Simulation summary

ThRhAu in P4/nmm was studied in PBE, where its calculated E_g equals 0.00 eV.

Within r2SCAN, SrIrSi in P213 is found to have a calculated E_g of 0.00 eV.

Within r2SCAN, K2PtP2 in Cmcm is found to have a calculated E_g of 0.80 eV.

Within r2SCAN+U, Ni3CoO4 in Cmmm is found to have a calculated E_g of 2.92 eV.

Within HSE06, LiGe2BrCl2 in P-3m1 is found to have a calculated E_g of 1.10 eV.

Within GW (G₀W₀@r2SCAN), MgScAlO4 in R3m is found to have a calculated E_g of 7.08 eV.

Within HSE06+D3, (C4H5O2N3)(NH3) in P1 is found to have a calculated E_g of 3.69 eV.

Within HSE06, CsClF4 in I4/mcm is found to have a calculated E_g of 5.85 eV.

Within HSE06, MgB2C2 in I4/mcm is found to have a calculated E_g of 1.51 eV.

Within r2SCAN, SrCa(TeO3)2 in P21/m is found to have a calculated E_g of 3.77 eV.

Within r2SCAN+rVV10, CsNbB2O6 in Pmn21 is found to have a calculated E_g of 3.73 eV.

Within HSE06, BaB2S4 in I422 is found to have a calculated E_g of 3.46 eV.

La3WO6(BO3) in P6_3 was studied in HSE06, where its calculated E_g equals 4.86 eV.

Within PBEsol, BaMg3Cd2 in P6/mmm is found to have a calculated E_g of 0.00 eV.

Within r2SCAN, BaSrBe4N4 in I422 is found to have a calculated E_g of 1.90 eV.

Within HSE06, α-PtO2 in P-3m1 is found to have a calculated E_g of 2.99 eV. Experiment gives PtO2 (P-3m1) a band gap of 1.3 eV (film, optical).

BaCaCu2P2 in P-3m1 was studied in r2SCAN, where its calculated E_g equals 0.00 eV.

Within evGW0, NaMg4(AsO4)3 in I-42d is found to have a calculated E_g of 7.45 eV.

Th2N2ClF in R3m was studied in HSE06, where its calculated E_g equals 3.09 eV.

PbICl in Pnma was studied in HSE06, where its calculated E_g equals 3.54 eV.

CsLiMoO4 in F-43m was studied in HSE06, where its calculated E_g equals 5.98 eV. Experiment gives CsLiMoO4 (F-43m) an optical gap of 4.2 eV (single crystal, optical absorption edge).

potassium Kurrol's salt (KPO3) in P21/c was studied in r2SCAN, where its calculated E_g equals 5.89 eV.

Within r2SCAN+rVV10, CaTe3 in I4/mmm is found to have a calculated E_g of 0.00 eV.

CaGa2N2 in R-3m was studied in HSE06, where its calculated E_g equals 2.35 eV.

RbBaLaTi3O9 in Cm was studied in HSE06, where its calculated E_g equals 3.06 eV.

GeTe in Imm2 (start: r²SCAN) was studied in GW (G₀W₀@r2SCAN), where its calculated E_g equals 0.73 eV. In experiments on GeTe (R3m), the optical gap is 0.8 eV (crystalline, approximate absorption edge, probably Burstein-shifted above the true gap).

Within DD-r2SCANH with spin-orbit coupling, TlCuThTeSe2 in Cmcm is found to have a calculated E_g of 2.19 eV.

Within r2SCAN+rVV10, CsMnAs in P4/nmm is found to have a calculated E_g of 1.02 eV.

Within r2SCAN, Zr2NiSi2 in I4/mmm is found to have a calculated E_g of 0.00 eV.

Bi3GaSe6 in I41/amd was studied in HSE06, where its calculated E_g equals 0.79 eV.

Within HSE06, YP12I3 in P-1 is found to have a calculated E_g of 0.53 eV.

BaI2·H2O in Pnma was studied in HSE06, where its calculated E_g equals 4.66 eV.